Simulation summary

formula & space group & system & method & remark & result & experiment \\
\hline
orthorhombic PtPdAuIn intermetallic & Pmm2 & (110) facet, 4.8 Å thick & vdW-DF2 & - & work function 4.89 eV & - \\
Rh2O3(II)-type indium(III) oxide & - & neutral Li interstitial, O-rich limit, 40-atom supercell & r2SCAN+rVV10 & - & formation energy E$_f$ 0.38 eV & - \\
Al2TaNbO8 & Cm & - & RPBE & - & computed VBM–CBM gap 3.68 eV & - \\
cubic Li$_2$AgCd intermetallic & F$\bar{4}$3m & (110) facet, 9.1 Å thick & PBEsol & - & mean density of states in a window of roughly ±0.2 eV centred on E$_F$ 0.533 states/eV per atom & - \\
TiVP2Te6 & C2 & sheet, 1 layer & HSE06 & - & magnetization M 0.33 μ_B/atom & - \\
monoclinic ordered In$_{0.2}$Ga$_{0.4}$Al$_{0.4}$Sb$_{0.8}$As$_{0.2}$ & Cm & - & LDA & - & hole conductivity effective mass (directional harmonic mean) 0.077 m_e; enthalpy of mixing ΔH$_{mix}$ from the Cm end members InGa$_2$Al$_2$Sb$_5$ and InGa$_2$Al$_2$As$_5$ 18.66 meV/atom & - \\
tetragonal LuCoGa$_5$ intermetallic & P4/mmm & Al substituting for Ga (3-fold site), 1 out of 20 & PET-OMat-S (machine-learned potential) & - & ΔE$_{sub}$ -0.10 eV & - \\
rhombohedral ordered AlP$_{0.5}$Sb$_{0.5}$ & R3m & Ge substituting for Sb, 1 out of 7 & PBEsol & - & cell parameter a 4.058 angstrom; c lattice constant 20.31 angstrom; average distance from the dopant site to its 4 nearest neighbors 2.427 angstrom; relative change in volume per atom -1.985 % & - \\
full-Heusler GaMnCo$_2$ (110) & - & 4.0 Å thick & PBE & - & surface formation energy 1.99 J m-2 & - \\
trigonal indium gallium aluminum nitride (In$_2$Ga$_3$AlN$_6$) & P3m1 & neutral vacancy on the In sublattice (site 1 of 2), 36-atom host supercell & r2SCAN & - & average nearest-neighbor outward relaxation at the defect site 0.044 angstrom; displacement d$_{max}$ of the most displaced host atom 0.178 angstrom & - \\
tetragonal PrCuAl$_3$ intermetallic & I4mm & - & PBEsol & - & mean density of states in a window of roughly ±0.2 eV centred on E$_F$ 1.772 states/eV per atom; spin polarization near E$_F$ 82.40 %; largest atomic spin magnetic moment 1.924 μ_B & - \\
PbS2 & I4/mcm & neutral S interstitial, 24-atom cell, S-rich & RPBE & doubtful: it includes the strain energy of another functional's geometry & formation energy E$_f$ 2.49 eV & - \\
rhombohedral cobalt zinc telluride (CoZnTe$_2$) & R3m & - & MACE-MPA-0 (machine-learned potential) & - & lowest optical phonon frequency at Γ (imaginary shown as negative) 48.31 cm^-1 & - \\
tetragonal ferrous sulfide & P4/nmm & - & r2SCAN+rVV10 & - & mean atomic volume 15.8 Å3/atom & volume = 17.03 Å³/atom (298 K, diffraction) \\
α-SnS & Pnma & Ga substituting for Sn, 12.5% Ga & rev-vdW-DF2 & - & cell parameter a 11.29 angstrom; b-axis length 3.965 angstrom; c lattice constant 4.294 angstrom; average distance from the dopant site to its 3 nearest neighbors 2.452 angstrom; relative change in volume per atom -2.530 % & - \\
rhombohedral sodium chromium selenide (NaCrSe$_2$) & R$\bar{3}$m & (11$\bar{2}$0) facet, 3.7 Å thick & LDA & - & surface formation energy 0.61 J m-2 & - \\